First-principles data

formula & space group & case & method & result & observed \\
\hline
Hf$_3$Ti$_2$MoN$_6$ & Pm & - & AM05 & electronic DOS in a window of about ±0.4 eV centered on the Fermi energy 0.370 states/eV per atom & - \\
nickel oxide & Fm-3m & - & DFT (LDA) & electronic DOS in a window of about ±0.4 eV centered on the Fermi energy 0.953 states/eV per atom; maximum spin magnetic moment on a single atom 0.002 μ_B & ordered moment = 1.9 μB (rhombohedrally distorted rocksalt, antiferromagnetic, for Ni, 7.7 K, neutron powder diffraction) \\
AlCu & P6$_3$/mmc & - & LAK & electronic DOS in a window of about ±0.4 eV centered on the Fermi energy 0.202 states/eV per atom & - \\
BaSi2 & P6/mmm & - & DFT-PBE & electronic DOS in a window of about ±0.4 eV centered on the Fermi energy 0.521 states/eV per atom & - \\
ruthenium dioxide & P4$_2$/mnm & aluminum incorporated on the ruthenium sublattice, sublattice concentration 1/8 & DFT-PBE & electronic DOS in a window of about ±0.4 eV centered on the Fermi energy 0.683 states/eV per atom & - \\
Ni4GeSi & Pmn21 & Al substituting for Si, 1 in 4 & rev-vdW-DF2 & electronic DOS in a window of about ±0.4 eV centered on the Fermi energy 0.439 states/eV per atom & - \\
MnFe$_2$Ni$_9$ & P4/mmm & cobalt incorporated on the nickel sublattice (site 1 of 4), dopant: Co, 11.1% & DFT-PBEsol & electronic DOS in a window of about ±0.4 eV centered on the Fermi energy 0.864 states/eV per atom; spin polarization near E$_F$ -30.53 %; net spin magnetic moment per cell 15.09 μ_B; maximum spin magnetic moment on a single atom 3.138 μ_B & - \\
TiMo$_3$N$_4$ & P6$_3$/mmc & - & DFT-r2SCAN & electronic DOS in a window of about ±0.4 eV centered on the Fermi energy 0.445 states/eV per atom & - \\
YScCu$_2$ & P4/mmm & - & DFT (LDA) & electronic DOS in a window of about ±0.4 eV centered on the Fermi energy 0.775 states/eV per atom; mixing enthalpy with respect to Pm-3m YCu and Pm-3m ScCu 30.66 meV/atom & - \\
InTaS$_2$Se$_2$ & P2$_1$/c & - & DFT-PBEsol & electronic DOS in a window of about ±0.4 eV centered on the Fermi energy 0.343 states/eV per atom & - \\
geversite (platinum diantimonide) & - & iridium incorporated on the platinum sublattice, sublattice concentration 1/8 & DFT-PBEsol & electronic DOS in a window of about ±0.4 eV centered on the Fermi energy 0.218 states/eV per atom & - \\
C15 ZrV$_2$ & Fd-3m & niobium incorporated on the zirconium sublattice, sublattice concentration 1/8 & DFT-PBEsol & electronic DOS in a window of about ±0.4 eV centered on the Fermi energy 1.615 states/eV per atom & - \\
MnP-type PdGe & Pnma & (010) surface, 3.6 Å film & DFT-PBEsol & electronic DOS in a window of about ±0.4 eV centered on the Fermi energy 0.521 states/eV per atom & - \\
BaSrRh4Ge4 & C2/m & neutral Ge vacancy (site 1 of 2), 30-atom cell & WC & electronic DOS in a window of about ±0.4 eV centered on the Fermi energy 0.373 states/eV per atom & - \\
VTaC2 & I41/amd & W substituting for Ta, 1 in 8 & WC & electronic DOS in a window of about ±0.4 eV centered on the Fermi energy 0.505 states/eV per atom & - \\
GaInP$_2$ & C2/m & tellurium incorporated on the phosphorus sublattice, sublattice concentration 1/18 & DFT (LDA) & electronic DOS in a window of about ±0.4 eV centered on the Fermi energy 0.460 states/eV per atom & - \\